Computed values

RbInSn2Te6 (space group P-31m) by r2SCAN+rVV10 => heat of formation -0.38 eV/atom
NaGeVO4 (space group #62) by r2SCAN+U => heat of formation -2.15 eV/atom
LuHfB8 (space group #65) by r2SCAN => heat of formation -0.46 eV/atom
Na2PdH2 (space group #139) by r2SCAN => heat of formation -0.32 eV/atom
Ba3BiO3Br3 (space group #160) by HSEsol => heat of formation -2.34 eV/atom
Gd2MnFeO6 (space group #14) by r2SCAN+U+rVV10 => heat of formation -2.90 eV/atom
KZnHfF7 (space group Cmcm) by PBE => heat of formation -3.17 eV/atom
RbAlSiS4 (space group #82) by r2SCAN+rVV10 => heat of formation -1.24 eV/atom
RbCrCl2 (space group #123) by r2SCAN => heat of formation -1.37 eV/atom
pavonite (AgBi3S5) by r2SCAN => heat of formation -0.38 eV/atom [experiment: formation enthalpy = -323.4 kJ/mol (298 K, EMF)]
Na7O2I3 (space group #139) by r2SCAN => heat of formation -1.45 eV/atom
K2LiAlSb2 (space group #72) by PBE => heat of formation -0.54 eV/atom
PbBr2 (space group #225) by HSEsol => heat of formation -0.95 eV/atom [experiment: PbBr2 (Pnma): formation enthalpy = -0.9628 eV/atom (standard enthalpy quoted from a thermochemical table)]
CaY2HfO6 (space group #146) by HSE06 => heat of formation -3.56 eV/atom
hexagonal Ni3In by PBE => heat of formation -0.06 eV/atom [experiment: formation enthalpy = -46.93 kJ/mol (298.15 K, experimental value quoted from Schmid)]
CsScCrF6 (space group I-4m2) by r2SCAN+U => heat of formation -3.45 eV/atom
U4ZrN5 (space group #87) by r2SCAN => heat of formation -1.59 eV/atom
CuHfNS (space group #166) by r2SCAN => heat of formation -1.27 eV/atom
Fe2Co4BeB2 (space group #140) by r2SCAN => heat of formation -0.20 eV/atom
CsIBr (space group #139) by r2SCANh => heat of formation -1.39 eV/atom
BaThO3 (space group #139) by r2SCAN => heat of formation -3.60 eV/atom
Li2VS2 (space group #164) by r2SCAN+rVV10 => heat of formation -1.36 eV/atom
K3Fe2F8 (space group #139) by r2SCAN => heat of formation -2.70 eV/atom
Rb2PtSe2 (space group #71) by r2SCAN+rVV10 => heat of formation -1.06 eV/atom